| Compound | Symmetry | System | Theory | Remark | Result | measured |
|---|---|---|---|---|---|---|
| MoFe2 Laves phase | P63/mmc | - | r2SCAN | - | V/N 13.0 Å3/atom | - |
| monoclinic Y2Se2S | P21/m | - | HSE06 | - | V/N 28.0 Å3/atom | - |
| tetragonal MgO2H2 | I41/amd | - | vdW-DF-cx | - | formation energy per atom -1.64 eV per atom | MgO2H2 (P-3m1): formation enthalpy = -925 kJ/mol, or -1.92 eV/atom (298 K) |
| rhombohedral TlMn3AlO8 | R-3m | - | HSE06 | - | calculated minimum direct energy gap 3.16 eV | - |
| ScV2GeB4 | P3m1 | - | r2SCAN | - | total magnetic moment per atom 0.00 μB/atom | - |
| orthorhombic TaMnFe | Imma | - | r2SCAN | - | total magnetic moment per atom 1.25 μB/atom | - |
| monoclinic BaSrS4 | C2 | gap: HSE06, wavelength: 589, thickness: 500 | r²SCAN+rVV10 with independent particles and HSE06's gap, where absorption reaches 1 per μm | by direct transitions alone, 0.35 eV above the indirect gap | photon energy at α = 1 × 10⁴ cm⁻¹ 2.94 eV | - |
| cubic SeBrCl3 | I-43m | - | r²SCAN+D4 | - | density ρ 2.96 g/cm³; energy above the convex hull of competing phases 9 meV per atom | - |
| orthorhombic Li3Y2Ni2Sb3 | Imm2 | nonmagnetic calculation | r2SCAN | - | V/N 19.5 Å3/atom | - |
| PbMnTeO6 | P312 | - | a Pourbaix diagram (r²SCAN+U, with tabulated energies of ions and oxides) | - | peak proportion of atoms other than oxygen and hydrogen passing into solution or the gas phase in the 1.23 to 1.8 V window at pH 0 67 %; PBR based on oxygen-containing solid products at the largest decomposition driving force (pH 0, 1.23 to 1.8 V) 0.3 | - |
| rhombohedral Li2La2Co15 | R-3m | - | r2SCAN | - | largest site-resolved magnetic moment 1.90 μB; magnetization 1.12 T; absolute spin polarisation at the Fermi level 62 % | - |
| EuOCl | R-3m | - | PBEsol | - | Hubbard-I promotion energy of an f electron into empty conduction states 8.1 eV | - |
| tetragonal LiLaTiO4 | I-4 | - | DD-r²SCANH with spin-orbit coupling | - | DD-r²SCANH Eg(min. direct) − Eg(fundamental) 0.11 eV | - |
| tetragonal Mn2OBr2 | I4/mmm | - | r²SCAN+U | - | formation energy per atom -1.45 eV per atom | - |
| tetragonal TiMnCo2Sb2 | I-42d | - | PBE | - | density ρ 7.61 g/cm³; energy above the convex hull of competing phases 43 meV per atom; cohesive energy of the solid 4.43 eV per atom; total DOS at the Fermi energy 0.54 per eV per atom | - |
| orthorhombic Ir2Zn3Sn | Cmcm | - | r2SCAN | - | B0 98 GPa | - |